First-principles data

Within PET-OMat-S (machine-learned potential), Al₃PAs₂ (Cmc2₁) (uniaxial strain ε = +1.5% along [010]) is found to have an average volume per atom of 22.8 A^3/atom.
Cd₂InGaO₅ (P6₃/mmc) was studied in MACE-MPA-0 (machine-learned potential), where its average volume per atom equals 14.1 A^3/atom.
Within PBEsol, MgScGaO₄ (R3m) (under biaxial strain of +0.8% in the (0001) plane) is found to have an average volume per atom of 11.3 A^3/atom.
Within MACE-MPA-0 (machine-learned potential), BaHgO₂ (P3₁21) is found to have an average volume per atom of 23.8 A^3/atom. Experiment gives BaHgO2 (P6322) a volume of 20.59 Å³/atom (diffraction).
Rb₅Cl₃Br₂ (Immm) (under biaxial strain of -0.5% in the (001) plane) was studied in PBEsol, where its average volume per atom equals 36.7 A^3/atom.
Within PET-OMat-S (machine-learned potential), Pd₂Ni₂PtSi₃ (Pm) is found to have an average volume per atom of 14.0 A^3/atom.
Within LDA, TaCo (Pm3̄m) (remark: not the ground state; doubtful) is found to have an average volume per atom of 13.5 A^3/atom.
Within PET-OMat-S (machine-learned potential), FeOF (Pmn2₁) (under biaxial strain of -3.6% in the (001) plane) is found to have an average volume per atom of 11.3 A^3/atom.
Within PET-OMAD-S (machine-learned potential), Nb₂Cr₂CN (P4mm) (under biaxial strain of -0.75% in the (001) plane) is found to have an average volume per atom of 11.0 A^3/atom.
Within PBE+D3(BJ), Nb2S3Se (P-6m2) is found to have an average volume per atom of 19.3 A^3/atom.
Within r2SCAN, Ge₃As₄ (I4̄3d) (under biaxial strain of +1.6% in the (001) plane) is found to have an average volume per atom of 23.4 A^3/atom.
Pb₃ZrTi₂O₉ (Pmm2) (under biaxial strain of -1% in the (001) plane) was studied in PBEsol, where its average volume per atom equals 13.3 A^3/atom.
hcp Ir (P63/mmc) (-3% biaxial strain in the (0001) plane) was studied in MEAM (force field), where its average volume per atom equals 13.5 A^3/atom. When unstrained Ir (Fm-3m) is measured, the volume is 14.15 Å³/atom (diffraction).
Within MS2, rock-salt InN (Fm3̄m) is found to have an average volume per atom of 12.6 A^3/atom. In experiments on InN (P63mc), the volume is 15.39 Å³/atom (diffraction).
TaNb₂N₃ (C2/m) was studied in PET-OMat-S (machine-learned potential), where its average volume per atom equals 11.1 A^3/atom.
CuHgZnO3 (Cm) (at 8 GPa) was studied in PET-OMat-S (machine-learned potential), where its average volume per atom equals 11.3 A^3/atom.